Calculated properties

tetragonal magnesium orthogermanate (Mg<sub>2</sub>GeO<sub>4</sub>) (I4<sub>1</sub>/amd), substitutional titanium on the magnesium site, 1 in 8
functional: PBEsol
remark: doubtful: the moment doesn't fit the electron count, so bands are partly filled on this k-mesh
net spin moment of the cell: 0.765 μB
largest spin moment on one atom: 0.674 μB

orthorhombic Mg<sub>5</sub>In(100) (Amm2), 4.8 Å film
functional: PBEsol
remark: doubtful
density of states within about 0.2 eV of the Fermi level: 0.668 states/eV per atom

MgPb3S4 (R-3m)
functional: PET-OMAD-S (machine-learned potential)
formation energy: -0.75 eV/atom

orthorhombic Sc<sub>3</sub>CP (Cmcm)
functional: r²SCAN
lattice constant a: 3.523 Å
lattice constant b: 11.07 Å
lattice constant c: 8.533 Å

triclinic Pb<sub>2</sub>Sn<sub>2</sub>S<sub>3</sub>Te(100) (P-1), 13.8 Å film
functional: HSE06
remark: doubtful: the cells may differ in a second way, such as a distortion that only some of them made, so their differences needn't come from the stated change
electron affinity: 3.98 eV

orthorhombic Sr<sub>4</sub>RuFeO<sub>8</sub> (Cmmm)
functional: LDA
density of states within about 0.4 eV of the Fermi level: 0.408 states/eV per atom
spin polarisation near the Fermi level: -13.48 %
largest spin moment on one atom: 3.286 μB

orthorhombic Pd<sub>3</sub>NiZn<sub>2</sub> (Cmmm)
functional: PET-OMat-S (machine-learned potential)
bulk modulus: 151 GPa

orthorhombic NbRhP (Pnma), neutral niobium on the rhodium site, 24-atom cell
functional: TPSS
density of states within about 0.4 eV of the Fermi level: 0.550 states/eV per atom

orthorhombic bismuth orthophosphate (BiPO<sub>4</sub>) (Cmcm), (100) face, 3.5 Å film
functional: HSE06
electron affinity: 3.58 eV

Ti5In2 (C2/m), neutral Ti vacancy (site 2 of 3), 28-atom cell, Ti-rich
functional: r2SCAN+D3(BJ)-ATM+SOC
remark: doubtful: it includes the strain energy of another functional's geometry
formation energy: 2.27 eV

tetragonal La<sub>2</sub>AsSe(001) (I4<sub>1</sub>/amd), 12.1 Å film
functional: rev-vdW-DF2
density of states within about 0.2 eV of the Fermi level: 0.356 states/eV per atom

RbK₂OsO₄ (I4̄m2, #119), (100) facet, 12.7 Å film
functional: r2SCAN+rVV10
magnetic moment: 0.12 μB/atom

triclinic HFeO<sub>2</sub> (P1)
functional: r²SCAN
largest spin moment on one atom: 3.945 μB
expt.: HFeO2 (Pnma): ordered moment = 3.64 μB (for Fe, 64.8 K, neutron powder diffraction)

full-Heusler LiRhGa<sub>2</sub>, substitutional iridium on the rhodium site, 1 in 8
functional: r²SCAN
density of states within about 0.4 eV of the Fermi level: 0.361 states/eV per atom

tetragonal ZrTaSi(100) (P4/nmm), 5.7 Å film
functional: PBEsol
density of states within about 0.2 eV of the Fermi level: 1.128 states/eV per atom

tetragonal PtNiCu<sub>2</sub> (P4mm)
functional: MACE-MPA-0 (machine-learned potential)
elastic constant C44: 102.9 GPa
Poisson's ratio (Hill average): 0.321
longitudinal speed of sound in a polycrystal: 4.625 km/s
transverse speed of sound in a polycrystal: 2.375 km/s
elastic Debye temperature: 339.0 K